## Ga6Al2TeSe7 [P3m1], +0.5% biaxial strain in the (10-10) plane
r2SCAN+D3(BJ) results
remark: doubtful
CBM effective mass: 0.48 m₀

## Cd₃ZnN [Pm-3m]
BLYP results
atomic volume: 20.2 Å^3/atom

## Ag₆InAuS₄ [R-3]
PET-OMAD-S (machine-learned potential) results
E_f: 0.03 eV/atom

## MoReTe₄ [P-6m2]
vdW-DF-cx results
calculated band gap: 0.00 eV

## CdZn2SSe2 [P3m1], at 0.5 GPa
PBEsol results
remark: doubtful
mean electronic dielectric constant ε_∞: 7.112

## Be₅Pd [F-43m], -1% biaxial strain in the (110) plane
PBE results
volumetric mass density: 4.760 g/cm3
mean nearest-neighbour distance: 2.217 angstrom
shortest bond length from Be to its first coordination sphere: 2.096 angstrom
longest Be bond length in the first coordination shell: 2.591 angstrom
ε_⊥ (normal to the (110) plane): 0.370 %
expt.: unstrained Be5Pd (phase not stated): density = 4.67 g/cm³ (X-ray density)

## Cd₄Zn₂S₃Se₃ [P3m1]
RPBE results
calculated band gap: 0.76 eV

## anatase-type SnO2 [I41/amd]
r2SCAN results
CBM effective mass: 0.24 m₀
expt.: SnO2 (P42/mnm): electron mass = 0.3 m_e (density-of-states)

## half-Heusler LuPtBi [F-43m]
PBE results
atomic volume: 24.8 Å^3/atom

## RbI, 2D slab
PBEsol results
mean nearest-neighbour distance: 3.602 angstrom
z_max − z_min of the atomic positions: 3.722 angstrom
cell length a: 5.092 angstrom
⟨d_NN⟩ (Rb site, 5-fold coordination): 3.605 angstrom

## LaLu₅Al₂O₁₂ [Cm]
PBE results
remark: doubtful
hole conductivity effective mass (directional harmonic mean): 2.054 m₀

## VMoBr₆ [P-31m]
RPBE results
density of states within about 0.2 eV of the Fermi energy: 0.563 states/eV per atom
spin polarisation of the electronic states near the Fermi level: 69.51 %
max. atomic spin moment m_s: 1.755 μ_B

## W2MoCrN4 [P-3m1], +0.75% uniaxial strain along [11-20]
MACE-MPA-0 (machine-learned potential) results
total energy per atom referenced to zero strain: 0.761 meV atom⁻¹
σ_uniaxial (tensile > 0): 3.322 GPa

## Mg2LiNi3In2 [P-4m2]
r2SCAN+rVV10 results
remark: doubtful: it includes the strain energy of another functional's geometry
E_f: -0.21 eV/atom

## CdTe, +1% biaxial strain in the (111) plane
r2SCAN results
atomic volume: 35.7 Å^3/atom
expt.: unstrained CdTe (F-43m): volume = 34.01 Å³/atom (diffraction)

## Fe₃Co₁₀Pt [P3m1]
PBE results
density of states within about 0.4 eV of the Fermi energy: 1.147 states/eV per atom
spin polarisation of the electronic states near the Fermi level: -45.65 %
max. atomic spin moment m_s: 2.397 μ_B

## Si₄C₃Ge [R3m]
rev-vdW-DF2 results
atomic volume: 13.4 Å^3/atom

## MnCoNi₆ [P4/mmm]
SevenNet-l3i5 (machine-learned potential) results
atomic volume: 11.1 Å^3/atom

## ordered InTe₀.₅Se₀.₅, 2D slab, -1% biaxial strain in its plane
PBE results
remark: without LO-TO splitting
highest-frequency Γ mode without LO–TO splitting: 206 cm-1

## PdNi [P-6m2], spins alternating (10-10) planes
PBE results
max. atomic spin moment m_s: 0.630 μ_B
energy with respect to the ferromagnetically initialized state: 73.23 meV per Ni atom

## ordered MgTe₀.₅S₀.₅ [P-4m2]
AM05 results
atomic volume: 28.3 Å^3/atom

## Cu₂InAlO₄ [Imm2]
PBE results
longest Al bond length in the first coordination shell: 2.007 angstrom

## CdZn3Te4 [P3m1], +0.5% uniaxial strain along [0001]
PBE+D4 results
atomic volume: 29.9 Å^3/atom

## Mn₃Pd₃AsP₂ [P-62m], on the lattice of Mn3Ni3AsP2
PBE results
net spin moment: 0.80 Bohr magnetons per atom

## Pt
rev-vdW-DF2 results
bulk elastic modulus: 265 GPa
expt.: bulk modulus = 278 GPa

## ordered ZrSe₀.₅Te₁.₅ [P3m1], -2.4% uniaxial strain along [1-100]
rVV10 results
density of states within about 0.4 eV of the Fermi energy: 0.445 states/eV per atom
total energy per atom referenced to zero strain: 3.712 meV atom⁻¹
σ_uniaxial (tensile > 0): -1.601 GPa

## NbCoAl₂ [P4/mmm], spins ferromagnetic
r2SCAN results
density of states within about 0.4 eV of the Fermi energy: 0.553 states/eV per atom
spin polarisation of the electronic states near the Fermi level: -50.59 %
max. atomic spin moment m_s: 1.735 μ_B

## ordered Ge₀.₅Si₀.₅O₂ [C2], +2% biaxial strain in the (010) plane
PBE results
atomic volume: 16.8 Å^3/atom

## Rb2Au2Ti2PN3 [Fmm2]
PW91 results
hole conductivity effective mass (directional harmonic mean): 0.649 m₀

## Mg3ZnO4 [C2/m], +1.5% biaxial strain in the (001) plane
PBE results
remark: without LO-TO splitting
highest-frequency Γ mode without LO–TO splitting: 529 cm-1

## TaTiC₂ [R-3m], -1.2% uniaxial strain along [1-100]
PET-OMAD-S (machine-learned potential) results
total energy per atom referenced to zero strain: 1.698 meV atom⁻¹
σ_uniaxial (tensile > 0): -4.448 GPa

## Sr₂PdO₃ [Immm], +1% uniaxial strain along [001]
PET-OMat-S+D3(BJ) (machine-learned potential) results
softest optical mode frequency at q = 0 (negative if unstable): -137.7 cm-1